According to SCAN, ordered MgSn₀.₅Si₀.₅As₂ in I4̄ has a computed direct band gap of 1.474 eV. At the DFT (PBE) level, Ba₂SnTiO₆ in Fm3̄m shows a computed direct band gap of 2.719 eV. At the optB86b-vdW level, Pb2SeTe in R-3m shows a computed direct band gap of 0.473 eV. Experiment gives PbSe0.5Te0.5 (alloy, Fm-3m) a band gap of 0.3 eV (300 K, optical gap). At the DFT (PBEsol) level, FeSb₂S₄ in Pnma (external pressure of 9 GPa) (remark: doubtful) shows a computed direct band gap of 0.162 eV. At the DFT (PBE) level, Ce₃ZrO₈ in P4/mmm shows a computed direct band gap of 1.980 eV. According to GW (G0W0@PBE), ordered Hf₀.₂₅Zr₀.₇₅O₂ in P4̄m2 (under uniaxial strain of -3% in the [110] direction, other dimensions fixed) has a computed direct band gap of 5.710 eV. At the GW (G0W0@PBEsol) level, strontium zirconium oxide in P4mm shows a computed direct band gap of 5.490 eV. At the PBE0@PBE level, ordered Mg₀.₅Zn₀.₅S₅ in C2/m shows a computed direct band gap of 2.687 eV. According to DFT-LDA, rhombohedral BiAlO₃ (external pressure of 5 GPa) has a computed direct band gap of 2.901 eV. According to HSE06@PBE, BaCdPF in P4/nmm (+4.5% biaxial strain in the (001) plane) has a computed direct band gap of 1.458 eV. According to GW (G0W0@LDA), CsPbBrCl₂ in P4/mmm has a computed direct band gap of 2.785 eV. In experiments on CsPbBrCl2 (alloy, Pnma), the band gap is 2.88 eV. At the HSE06@PBE level, zinc-blende AlAs in F-43m (+1.5% uniaxial strain along [111]) shows a computed direct band gap of 2.628 eV. Measurements on unstrained AlAs (zinc blende, F-43m) find a smallest direct gap of 2.9 eV (photoresponse of surface barrier contact). According to HSE06 hybrid DFT, Pb₄SnS₅ in I4/mmm has a computed direct band gap of 0.373 eV. At the HSE06@PBE level, w-boron nitride in P6₃mc (+1.2% uniaxial strain parallel to [11̄00]) shows a computed direct band gap of 9.758 eV. Experiment gives BN (hexagonal (layered), P63/mmc) a smallest direct gap of 6.42 eV (film, 300 K, photocurrent excitation spectroscopy). According to DFT (PBEsol), silicon diselenide in P3₁21 has a computed direct band gap of 1.579 eV. According to DFT (PBE), ordered In₀.₂₅Ga₀.₂₅Al₀.₅N in P4̄2m (external pressure of 2.5 GPa) has a computed direct band gap of 1.843 eV.